We ran r2SCAN on monoclinic TiMoN2 (Cc) and found that its minimum first-shell distance around N is 2.111 Å and its distance from nitrogen to the furthest atom in its first coordination sphere is 2.218 Å.
When InAl3Sb4 (R3m) (on the lattice of InGa3Sb4) is calculated with LDA, the calculated direct gap E_g,dir is 0.882 eV.
We ran PBEsol on trigonal GaB2N2As (P3m1) and found that its volume per atom is 10.3 Å^3/atom.
When monoclinic PtNiO4 (C2/m) is calculated with PBE+D3(BJ), the volume per atom is 11.2 Å^3/atom.
We ran PBEsol on trigonal Na3LiS4 (P3m1) (+1% biaxial strain in the (0001) plane) and found that its a is 4.388 Å, its length of lattice vector c is 19.83 Å, its density is 2.050 g/cc, its ⟨d_NN⟩ is 2.494 Å, its minimum first-shell distance around Na is 2.755 Å and its distance from sodium to the furthest atom in its first coordination sphere is 2.921 Å.
We ran GW (G0W0@PBE) on cubic MgO (Fm-3m) (+3% biaxial strain in the (111) plane, other dimensions held) and found that its calculated bandgap energy is 6.35 eV. In the lab, unstrained MgO (rocksalt, Fm-3m) shows a band gap of 7.77 eV (300 K).
We ran SCAN on V10Sn3Si3 (P-62m) (-3.6% biaxial strain in the (10-10) plane, other dimensions held) and found that its DOS near E_F (about ±0.4 eV) is 0.709 states/eV per atom.
When monoclinic Ta3Nb2VN6 (Pm) (-2% biaxial strain in the (100) plane) is calculated with PBE, the a is 5.880 Å, the cell length b is 2.874 Å, the length of lattice vector c is 7.481 Å, the density is 11.59 g/cc, the ⟨d_NN⟩ is 2.151 Å and the minimum first-shell distance around Nb is 2.158 Å.
We ran LDA on PdAuAgIn (F-43m) (-0.75% biaxial strain in the (111) plane) and found that its volume per atom is 16.4 Å^3/atom.
We ran PBE on SnGe3S2Se2 (Imm2) (remark: without LO-TO splitting) and found that its maximum zone-center phonon frequency (no LO-TO splitting) is 243 1/cm.
We ran rev-vdW-DF2 on trigonal SnPt2S6 (P-3m1) (remark: doubtful: the gap is so narrow that the bands may be inverted) and found that its conduction-band effective mass is 0.56 m_e.
We ran PET-OMAD-S (machine-learned potential) on tetragonal Bi2VPO8 (I-4) and found that its single-crystal elastic constant C44 is 40.82 GPa, its isotropic Poisson ratio (VRH) is 0.357, its polycrystalline P-wave velocity is 5.213 km s⁻¹, its S-wave velocity of the polycrystalline material is 2.457 km s⁻¹ and its Debye temperature derived from elastic moduli is 358.0 K.
We ran PBE+D3 on monoclinic Ga4PAsSb2 (Pm) (-2.4% uniaxial strain along [100]) and found that its strain-induced change in total energy is 2.948 meV/atom and its longitudinal stress in uniaxial tension (+) or compression (−) is -1.435 GPa.
We ran PBE+rVV10L on WReSe4 (Pm) (remark: doubtful: it includes the strain energy of another functional's geometry) and found that its enthalpy of formation is -0.37 eV/atom.
When rhombohedral SnGe5N8 (R-3m) (-2.4% biaxial strain in the (11-20) plane) is calculated with PBEsol, the volume per atom is 10.1 Å^3/atom.
We ran PBE on tetragonal LuNbO4 (P-4m2) and found that its enthalpy of formation is -3.00 eV/atom.
When CoZnTe2 (R3m) is calculated with PBEsol, the DOS near E_F (about ±0.2 eV) is 0.689 states/eV per atom, the mean Fermi speed is 3.508 10⁵ m/s, the spin polarisation of the electronic states near the Fermi level is -11.21 % and the largest single-site spin moment (m_max) is 1.262 Bohr magnetons.
When rhombohedral ScInN2 (R-3m) (+2.4% uniaxial strain along [1-100]) is calculated with PBE, the mean transverse normal strain is -0.518 %.
We ran PBEsol on AlInO3 (R-3) and found that its enthalpy of formation is -2.36 eV/atom.
When Ru3Co2Al5 (P2/m) is calculated with PBEsol, the DOS near E_F (about ±0.2 eV) is 0.659 states/eV per atom.
When rutile MoO2 (P42/mnm) (on the lattice of PtO2) is calculated with r2SCAN, the spin polarisation of the electronic states near the Fermi level is 99.98 % and the largest single-site spin moment (m_max) is 1.886 Bohr magnetons.
When trigonal BeZn3S4 (P3m1) is calculated with PBEsol, the volume per atom is 18.0 Å^3/atom.
When trigonal InGa5P5As (P3m1) (+1% uniaxial strain along [0001]) is calculated with PET-MAD-S 1.6+D3(BJ) (machine-learned potential), the strain-induced change in total energy is 0.940 meV/atom and the longitudinal stress in uniaxial tension (+) or compression (−) is 1.420 GPa.
When cubic LiZnAuSn (F-43m) (at 1.5 GPa) is calculated with optB86b-vdW, the DOS near E_F (about ±0.2 eV) is 0.248 states/eV per atom and the mean Fermi speed is 10.50 10⁵ m/s.
When SnTiS2Se2 (P3m1) is calculated with B3LYP (remark: doubtful: the step to a band edge, which was taken from another method's bands, may not hold here), the calculated direct gap E_g,dir is 1.421 eV.
We ran PBE on orthorhombic GeTaCSn (Pmm2) (at 15 GPa) and found that its volume per atom is 17.5 Å^3/atom.
When CsLiCrO4 (F-43m) is calculated with AM05, the Hill-averaged shear modulus G_H is 7.43 GPa, the VRH-averaged elastic modulus E is 20.83 GPa, the single-crystal elastic constant C11 is 38.46 GPa, the single-crystal elastic constant C12 is 33.46 GPa and the single-crystal elastic constant C44 is 14.82 GPa.
When rhombohedral Li5NCl2 (R-3m) (at 3 GPa) is calculated with PET-MAD-S 1.6+D3(BJ) (machine-learned potential), the wavenumber of the lowest-lying optical phonon at the Brillouin zone centre (negative if imaginary) is 126.6 1/cm.
We ran MEAM (force field) on tetragonal Fe (I4/mmm) (-3% biaxial strain in the (100) plane) and found that its volume per atom is 11.3 Å^3/atom. In the lab, unstrained Fe (Im-3m) shows a volume of 11.77 Å³/atom (300 K, diffraction).
We ran r²SCAN+rVV10 on orthorhombic Pb3ZrTi2O9 (Cmm2) (at 2.5 GPa) and found that its volume per atom is 13.0 Å^3/atom.
We ran PBE on rhombohedral ZnIn2GeO6 (R-3) and found that its a is 5.421 Å, its length of lattice vector c is 13.70 Å, its density is 6.628 g/cc and its ⟨d_NN⟩ is 1.993 Å.
When TlSe-type TlInTe2 (+4.5% shear strain between [100] and [001]) is calculated with GLLB-SC, the conduction-band effective mass is 0.20 m_e.